HgGeSe (C2/m) | TM (remark: doubtful: it includes the strain energy of another functional's geometry) | heat of formation: 0.0 eV atom⁻¹
calcium acetylide (I4/mmm, No. 139), biaxial ε_∥ = +1.5%, (001) plane | PBEsol | static dielectric constant: 11
Pd2CoSn4 (C2/m, No. 12) | MACE-MPA-0 (machine-learned potential) (remark: without LO-TO splitting) | highest-frequency Γ mode without LO–TO splitting: 200 cm^-1
C2Cl4N3P (Cmcm, No. 63), at 2 GPa | rVV10 | volume per atom: 17 A^3/atom
tin ditelluride (R-3m, No. 166), at 2 GPa | TM | density of states N(E) averaged over approximately E_F ± 0.2 eV: 0.417 states/eV per atom
Rb2CaMgBi2 (P-4m2, No. 115) | optB88-vdW | Θ_D (elastic): 151.7 K
Y2GaAl4Si (Amm2), +0.75% biaxial strain in the (001) plane | HSE06 | computed energy gap: 0.0 eV
C5H5FBrN (P21/m, No. 11), at 3 GPa | HSE06+D3 | computed energy gap: 3.5 eV
MgCdZn2S4 (R3m, No. 160) | PBEsol | heat of formation: -0.9 eV atom⁻¹
KLiSeO4 (Imm2), Imm2 order | MACE-MPA-0 (machine-learned potential) | volume per atom: 22 A^3/atom
BeMg3S4 (I-42m) | r2SCAN | volume per atom: 20 A^3/atom
HfZr2C2 (P3m1) | PET-OMat-S (machine-learned potential) | lowest ω_opt(Γ) (< 0 if imaginary): -30.47 cm^-1
Eu2SnSeTe2 (Imm2, No. 44) | PBEsol | maximum local spin moment: 6.618 Bohr magnetons | ΔE relative to the Immm configuration: 3.436 meV per atom
Cs2GeCl3Br (I4mm, No. 107) | r2SCAN | heat of formation: -1.7 eV atom⁻¹
CaSn2S3 (I4/mmm, No. 139) | HSEsol | computed energy gap: 0.5 eV
chromium trichloride (Pm-3m, No. 221) | r2SCAN | magnetic moment: 0.8 μB/atom [expt.: CrCl3 (rhombohedral low-temperature phase, R-3): saturation moment per atom 0.75 μB (in a saturating field, 2 K, magnetization)]